Computed values

We ran DFT-PBEsol on ilmenite-type MgSnO3 (R-3) (-1.5% biaxial strain in the (0001) plane) and found that its effective mass of electrons is 0.30 m₀.
When Zn3P2O8 (C2/c) (+2.4% uniaxial strain along [010]) is calculated with DFT-PBE (remark: doubtful), the hole effective mass (harmonic mean over directions) is 3.468 m₀.
We ran DFT-PBE on NbCuNa2O4 (No. 187) and found that its N(E) within ~0.2 eV of E_F is 0.203 states/eV per atom.
When Zr2MoHfS8 (No. 12) is calculated with revPBE, the net spin moment is 0.11 Bohr magnetons per atom.
When Ti2SrBaO6 (No. 6) (+2.25% [010] uniaxial strain, lateral dimensions fixed) is calculated with PET-OMAD-S (machine-learned potential) (remark: doubtful: the cells may differ in a second way, such as a distortion that only some of them made, so their differences needn't come from the stated change), the strain energy is 5.566 meV atom⁻¹ and the axial stress under uniaxial loading (tensile positive) is 6.017 GPa.
When InSc2N3 (No. 139) is calculated with rSCAN, the computed lowest direct band-gap energy E_dir is 0.975 eV.
We ran rev-vdW-DF2 on WTaS2Te2 (No. 8) (+1% axial strain in the [010] direction) and found that its cell volume per atom is 22.0 Å^3/atom.
We ran DFT-PBEsol on Bi2OsFeI2 (No. 10) (+3% isotropic strain within the (100) plane) (remark: doubtful) and found that its N(E) within ~0.2 eV of E_F is 0.729 states/eV per atom, its spin polarisation near the Fermi level is -2.51 %, its maximum atom-resolved spin moment is 1.233 Bohr magnetons and its strain energy is 14.70 meV atom⁻¹.
Experiment gives unstrained SiC (24-layer polytype, R3m) a band gap of 2.73 eV (optical). We ran mBJ on 24R-SiC (R3m) (+1% biaxial strain in the (0001) plane) and found that its computed band gap E_g is 2.63 eV.
When GaTlF4 (No. 119) is calculated with DFT-PBE, the effective mass of electrons is 0.61 m₀.
Experiment gives PbS (Fm-3m) a volume of 26.15 Å³/atom (diffraction). When rocksalt PbS is calculated with DFT-r2SCAN, the cell volume per atom is 26.7 Å^3/atom.
We ran DFT-PBEsol on TiZr2HfO8 (No. 21) (+1.6% axial strain in the [001] direction) and found that its strain energy is 1.380 meV atom⁻¹ and its axial stress under uniaxial loading (tensile positive) is 2.035 GPa.
When ordered Hf0.5Zr0.5O2 (No. 11) (+1% axial strain in the [100] direction) is calculated with DFT-PBEsol, the a-axis length is 5.205 Å, the cell parameter along the b axis is 3.567 Å, the lattice parameter c is 7.129 Å, the D_calc is 8.374 g/cm3, the mean nearest-neighbour (NN) spacing is 2.060 Å and the shortest Hf–neighbor distance in the first coordination shell is 2.053 Å.
When NiFeB2 (No. 31) (+2% isotropic strain within the (001) plane) is calculated with DFT-PBEsol (remark: doubtful), the N(E) within ~0.2 eV of E_F is 0.314 states/eV per atom and the strain energy is 9.552 meV atom⁻¹.
When WTa5N3 (No. 8) is calculated with DFT-r2SCAN, the cell volume per atom is 13.1 Å^3/atom.
When a 2D form of GeBiSbTe4 (+2% in-plane uniaxial strain perpendicular to the shortest lattice vector) is calculated with DFT (LDA), the valence band maximum below the vacuum level is 5.23 eV.
When SnSi5C4Ge2 (No. 156) is calculated with GFN1-xTB (tight binding), the computed band gap E_g is 0.00 eV.
We ran MACE-MPA-0 (machine-learned potential) on Ga4InAlAs6 (No. 8) (remark: without LO-TO splitting) and found that its highest Γ-point phonon frequency is 325 cm⁻¹.
Experimentally, AlN (F-43m) has a band gap of 5.34 eV (zinc blende, indirect). We ran PBE+D3 on cubic AlN (No. 216) and found that its computed band gap E_g is 3.32 eV.
When SnSi3 (P3m1) (+1.6% uniaxial strain along [11-20]) is calculated with DFT-PBEsol (remark: doubtful: it includes the strain energy of another functional's geometry), the strain energy is 0.571 meV atom⁻¹.
When ordered In0.5Ga0.5As (No. 156) is calculated with PBEsol+D3(BJ), the frequency of the lowest Γ-point optical mode (negative values denote imaginary frequencies) is 41.03 cm⁻¹.
When AlGa2In2N5 (No. 21) is calculated with PBE+D3 (remark: doubtful), the hole effective mass (harmonic mean over directions) is 0.293 m₀.
When Na2ZnSi2O6 (Fdd2) is measured, a = 7.12, b = 21.503, c = 7.4 Å (diffraction, on the paper's own axes). When unstrained Na2ZnSi2O6 (zinc chkalovite, Fdd2) is measured, the density is 3.1 g/cm³. When Na2ZnSi2O6 (Fdd2) (+1.5% uniaxial strain along [010]) is calculated with DFT-PBE, the a-axis length is 7.196 Å, the cell parameter along the b axis is 21.98 Å, the lattice parameter c is 7.494 Å, the D_calc is 2.954 g/cm3, the mean nearest-neighbour (NN) spacing is 1.785 Å and the shortest Zn–neighbor distance in the first coordination shell is 1.963 Å.
When PtIrSi2 (No. 11) (+1% isotropic strain within the (010) plane) is calculated with DFT-PBEsol, the N(E) within ~0.2 eV of E_F is 0.143 states/eV per atom, the strain energy is 3.424 meV atom⁻¹ and the average in-plane stress (σ_xx + σ_yy)/2 (tensile > 0) is 3.721 GPa.
When ordered Ga0.5Al0.5As (No. 156) (ordered, space group P3m1, 50% unlike pairs) is calculated with DFT-PBEsol, the cell volume per atom is 23.0 Å^3/atom.
We ran PET-OMAD-S (machine-learned potential) on Al3PAs2 (No. 44) and found that its θ_D^el is 399.2 K.
We ran MEAM (force field) on hcp Ti (+1% axial strain in the [1-100] direction) (remark: without LO-TO splitting) and found that its highest Γ-point phonon frequency is 256 cm⁻¹.
When SbSe (No. 194) is calculated with DFT-r2SCAN (remark: doubtful), the N(E) within ~0.2 eV of E_F is 0.485 states/eV per atom and the mean magnitude of the group velocity on the Fermi surface is 7.734 10⁵ m/s.
We ran DFT-PBE on ZrGeSi4N8 (No. 82) and found that its D_calc is 4.173 g/cm3, its mean nearest-neighbour (NN) spacing is 1.782 Å, its a-axis length is 6.801 Å, its lattice parameter c is 6.682 Å and its ⟨d_NN⟩ (Zr site, 4-fold coordination) is 2.022 Å.
In the lab, AlAs (F-43m) shows a volume of 22.67 Å³/atom (diffraction). We ran LAK on NiAs-type AlAs (P63/mmc) and found that its cell volume per atom is 18.3 Å^3/atom.
When CuCd2GeO4 (No. 8) is calculated with DFT (LDA), the computed band gap E_g is 0.00 eV.
When chalcopyrite ZnGeAs2 (+1.5% axial strain in the [001] direction) is calculated with DFT-PBE, the strain energy is 1.039 meV atom⁻¹ and the axial stress under uniaxial loading (tensile positive) is 0.961 GPa.